Computed values

Crystal  Space group  System  Theory  Remark  Computed electronic band gap [eV]  expt.
tetragonal Ba2OS  P4/mmm  -  HSEsol  -  2.69  -
trigonal Al3BGa2In3N12Sc3  P3  -  HSE  -  2.37  -
dhcp Co  P63/mmc  (0001) surface, 9.9 Å film  GGA-PBEsol  -  0.00  bulk Co (phase not stated): band gap = 0 eV (a metal, no gap)
(110)-oriented tetragonal CInNZr surface  P4/mmm  9.3 Å film  GGA-PBE  -  0.00  -
(110)-oriented β-CSi surface  -  4.6 Å film, hydrogen-capped  GGA-PBE  -  2.73  bulk CSi (β (cubic, 3C), F-43m): band gap = 2.3 eV
(110)-oriented tetragonal CNZr2 surface  P4/mmm  7.0 Å film  GGA-PBE  -  0.00  -
BiTeI  P3m1  sheet, 1 layer  PBEsol+D3(BJ)  -  1.56  bulk BiTeI (P3m1): optical gap = 0.46 eV (light polarised E parallel to c, possibly direct transition)
(110)-oriented cubic H3La surface  -  7.8 Å film  GGA-PBE  -  0.66  bulk H3La (Fm-3m): optical gap = 1.87 eV
monoclinic GeSe8Sn3  P2/m  ultrathin sheet, 2 layers  HSE06@PBE  -  0.97  -
orthorhombic Hf3Ti  Imm2  -  WC  -  0.00  -
rhombohedral BrMoP  R3m  ultrathin sheet, 1 layer  r²SCAN  -  0.42  -
monoclinic Au4In4SbSn3  Pm  -  SCAN  -  0.00  -
CuNi  -  slab model of the (001) surface, about 8 Å thick ({311} on the underlying cubic axes), with Ag for the outermost Cu  DFT-LDA  -  0.00  -
InAl2As3  Imm2  (010) surface, 6.2 Å film  GGA-PBE  -  0.24  -
orthorhombic HfLa2O7Zr  Imma  -  r²SCAN  -  4.63  -
(11-20)-oriented trigonal AlGaN3Sc surface  P3m1  9.2 Å film  GGA-PBE  -  1.12  -
(11-20)-oriented hexagonal NaPSn surface  P63mc  9.8 Å film  GGA-PBE  -  0.24  bulk NaPSn (P63mc): optical gap = 0.95 eV (from a Tauc plot for an indirect gap, at an unstated temperature, by diffuse reflectance)
(100)-oriented tetragonal O4SiSn surface  I-4  13.1 Å film  GGA-PBE  -  2.51  -
rhombohedral GaInSeTe  R3m  ultrathin sheet, 2 layers  DFT-LDA  -  0.16  -
tetragonal Cl6Cs2GeSn  P4/mmm  -  r²SCAN  -  0.32  -
monoclinic Ge2N4Sn  Cc  -  HSE06@PBE  -  1.83  -
(010)-oriented monoclinic GeSSnTe surface  Cm  6.3 Å film  HSE06@PBE  -  0.88  -
(110)-oriented tetragonal S2Sn surface  I-42d  8.7 Å film  PBE+D3  -  1.61  S2Sn (P-3m1): band gap = 2.1 eV (n-type)
(100)-oriented tetragonal Fe2Si2Y surface  I4/mmm  7.8 Å film  GGA-PBEsol  doubtful  0.00  -